tetragonal AlWGe (I4mm, #107) by PET-OMat-S (machine-learned potential) → formation energy -0.02 eV per atom
tetragonal Al$_3$Co$_2$ (I4/mmm, #139), external pressure of 3 GPa by PET-OMat-S (machine-learned potential) → volume 12.2 Å³ per atom
tetragonal RuZr$_2$Ge$_2$ (P4/mbm, #127) by HSE06 hybrid DFT → calculated band gap 0.00 eV
BaInVF6 (P3m1), spins 120° spiral by WC → largest spin moment on one atom 1.795 μB
tetragonal Pt$_4$W (I4/m, #87) by r2SCAN meta-GGA → density of states within about 0.2 eV of the Fermi level 0.808 states/eV per atom
tetragonal CoRb$_2$F$_4$ (I4/mmm, #139), ferromagnetic (101) planes stacked antiferromagnetically by HSE06 hybrid DFT → largest spin moment on one atom 2.765 μB
trigonal In$_2$NiAu (P3m1, #156) by DFT (PBEsol) → lattice constant a 3.235 Å, lattice constant c 8.331 Å, density 10.67 g/cm³, mean distance to the nearest neighbour 2.642 Å
tetragonal AlIn$_5$P$_2$As$_4$ (P4mm, #99) by DFT (PBEsol) → volume 21.2 Å³ per atom
IrRhSi2 (P21/m), +1% biaxial strain in the (010) plane by r2SCAN meta-GGA → calculated band gap 0.00 eV
hexagonal MoCrC$_2$ (P$\bar{6}$m2, #187) by HSE06 hybrid DFT → volume 9.1 Å³ per atom
orthorhombic Ni$_4$Pd$_5$ (Immm, #71) by MEAM (force field) → volume 13.3 Å³ per atom
stannite copper cadmium tin sulfide by SevenNet-0 (machine-learned potential) → formation energy -0.42 eV per atom
Lu2Se3 (R-3) by DFT (PBEsol) → formation energy -1.78 eV per atom
hexagonal Ag$_6$TiY$_2$ (P6/mmm, #191) by DFT (PBEsol) → density of states within about 0.2 eV of the Fermi level 0.930 states/eV per atom
triclinic C$_8$H$_6$F$_3$NO (P$\bar{1}$, #2), external pressure of 4.5 GPa by HSE06+D3(BJ) → volume 8.1 Å³ per atom [observed: C8H6F3NO (P-1) at ambient pressure: volume 10.30 Å³/atom (150 K, diffraction)]
tetragonal Cu$_4$ZrHf$_3$ (P4/mmm, #123) by DFT-LDA → calculated band gap 0.00 eV
UCo2Ni2In (P-4m2) by r2SCAN meta-GGA → calculated band gap 0.00 eV
rhombohedral ZnPb$_3$Se$_4$ (R$\bar{3}$m, #166) by HSE06 hybrid DFT → calculated band gap 0.55 eV
LaIr2Zn2 (I4/mmm), +3.6% shear strain between [100] and [001] by HSE06 hybrid DFT → calculated band gap 0.00 eV
orthorhombic Ni$_2$PdCr (F222, #22) by PBEsol+DMFT → largest lasting moment of a d shell in the paramagnet 3.011 μB, largest instantaneous moment of a d shell 3.425 μB
trigonal sulfur (P3$_2$21, #154) by HSE06+D3 → calculated band gap 3.47 eV [observed: S (Fddd): band gap 2.5 eV]
monoclinic scandium dioxide (C2/m, #12), +2.4% equibiaxial strain in (001) by r2SCAN meta-GGA → volume 10.8 Å³ per atom
CsCl-type RuTi, -1.5% strain along the [111] axis, no transverse cell relaxation by r2SCAN meta-GGA → density of states within about 0.2 eV of the Fermi level 0.233 states/eV per atom, mean Fermi velocity 7.101 10⁵ m/s, energy relative to the unstrained cell 4.194 meV/atom, uniaxial stress, positive in tension -5.485 GPa
trigonal PbInScBr$_6$ (P312, #149) by HSE06 hybrid DFT → calculated smallest direct gap 3.427 eV, hole mass (harmonic mean over directions) 1.421 m_e
cubic AsSb (Fm$\bar{3}$m, #225) by LDA (VWN) (remark: doubtful: the k-mesh, or the interpolation on it, may be too coarse) → density of states within about 0.2 eV of the Fermi level 0.300 states/eV per atom, mean Fermi velocity 7.290 10⁵ m/s
orthorhombic Ga$_3$InAsP$_3$ (Amm2, #38) by DFT (PBEsol) → shear modulus (Hill average) 43.12 GPa, Young's modulus (Hill average) 108.5 GPa, Poisson's ratio (Hill average) 0.258, Vickers hardness (empirical estimate) 6.510 GPa, longitudinal speed of sound in a polycrystal 5.339 km/s
Ag2CuSiO4 (I-4) by DFT (PBEsol) → formation energy -1.15 eV per atom
orthorhombic Mg$_3$OSe$_2$ (Immm, #71) by SevenNet-l3i5 (machine-learned potential) → volume 17.0 Å³ per atom
orthorhombic Mg$_4$Te$_3$S (Amm2, #38) by HSE06 hybrid DFT → calculated band gap 2.54 eV
orthorhombic Fe$_4$TaHf$_2$Ge$_4$ (Immm, #71) by r2SCAN meta-GGA → net magnetic moment 0.69 μB per atom
monoclinic Ba$_2$Ge$_2$AsP$_3$ (C2, #5), +1.6% strain along the [001] axis, no transverse cell relaxation by r2SCAN meta-GGA → energy relative to the unstrained cell 2.018 meV/atom, uniaxial stress, positive in tension 1.627 GPa
LiIrSe2 (P-3m1), at 4 GPa by DFT (PBEsol) → calculated smallest direct gap 0.783 eV